Q: What does TPSS give for K2Zr2O5 (C2/m)?
A: The volume is 18.9 A^3/atom.
Measurements on K2Zr2O5 (Pnna) find a volume of 15.36 Å³/atom (diffraction).

Q: What does SevenNet-0 (machine-learned potential) give for B1 C2 Hf6 (P3̄1c)?
A: The volume is 17.0 A^3/atom.